DFT-r2SCAN predicts that cubic Heusler Mn3Ge has a mean density of states in a window of roughly ±0.2 eV centred on EF of 0.540 states/eV per atom, an average band velocity magnitude at EF of 3.092 10⁵ m/s, a spin polarization near the Fermi level of 46.08 % and a largest on-site spin moment of 3.306 Bohr magnetons. In the lab, Mn3Ge (P63/mmc) shows an ordered moment of 2.5 μB (for Mn, roughly, at 100 K, by neutron diffraction, on a powder). DFT-r2SCAN predicts that palladium sulfide in No. 194 (biaxial ε∥ = +1%, (0001) plane) has a mean density of states in a window of roughly ±0.2 eV centred on EF of 0.514 states/eV per atom, a strain energy of 1.647 meV atom⁻¹ and a mean biaxial stress (tension positive) of 1.606 GPa. WC predicts that V2Au intermetallic in No. 12 has a mean density of states in a window of roughly ±0.2 eV centred on EF of 0.986 states/eV per atom. DFT-HSE06 gives Pt7In intermetallic in No. 225 (remark: doubtful) a mean density of states in a window of roughly ±0.2 eV centred on EF of 0.847 states/eV per atom.